compound, space group, case, functional, remark, result, lab value
Cs3YBr6, P21/c, -, r²SCAN+rVV10, -, volume 42.1 Å³/atom, -
RuBe2, P-62m, non-spin-polarized, r2SCAN, -, bulk modulus 209 GPa, -
Hf3Ir2Pt13Sn2, P4mm, -, PBE, -, volume 16.4 Å³/atom, -
TiSeS2, P2_1/m, -, HSE06, -, formation energy -1.04 eV/atom, -
Na5Rh2RuO8, C2/m, -, r2SCAN, the magnetic order is undecided, net magnetic moment 0.08 μB/atom, -
SbF3 (antimony trifluoride), Ama2, -, r²SCAN+D4, -, "electron mass in the lightest direction 1.36 mₑ; electron mass in the heaviest direction 1.92 mₑ; density-of-states mass of the electrons 1.60 mₑ; electrons' distance to the next band at their edge 1.62 eV; electrons' least distance to the next band, among the states near their edge 1.31 eV; hole mass in the lightest direction 1.97 mₑ", -
Cs2CrCl5, P4/mmm, -, r²SCAN+U, -, density 3.05 g/cm³; energy above competing phases 27 meV/atom, -
GdFeSi, P4/nmm, -, PBEsol, -, "energy to lift an f electron into the empty bands, in the Hubbard-I limit 7.2 eV", -
CaYAgS3, C2/m, -, r²SCAN+rVV10, -, formation energy -1.86 eV/atom, -
V2As, P4/nmm, -, PBEsol, -, net magnetic moment 0.00 μB/atom, -
Cs3MnO3, P-1, -, r2SCAN, -, largest atomic moment 2.99 μB; magnetisation 0.00 T; lead of parallel spins over the best other order -42 meV per magnetic atom, -
BaSrMo2O8, C2/c, -, HSE06, -, calculated least direct gap 6.11 eV; density 3.72 g/cm³; energy above competing phases 45 meV/atom, "BaSrMo2O8 (alloy, I41/a): band gap = 4.71 eV (nanostructure, UV-visible absorption)"
Li2Mg3Si2, R3m, -, r2SCAN, -, net magnetic moment 0.00 μB/atom, -
NpCo2Si2, I4/mmm, -, r2SCAN, -, largest atomic moment 3.50 μB; magnetisation 0.00 T; size of the spin polarisation at Fermi level 0.0 %; lead of parallel spins over the best other order -15 meV per magnetic atom, -
zeta-Ta4C3, R-3m, -, PBE, -, density 14.54 g/cm³; energy above competing phases 5 meV/atom; cohesive energy 8.65 eV/atom; states at Fermi level 0.21 per eV per atom, -
SrMg2N2, P-3m1, -, r²SCANh, -, calculated least direct gap 3.06 eV; density 3.83 g/cm³, -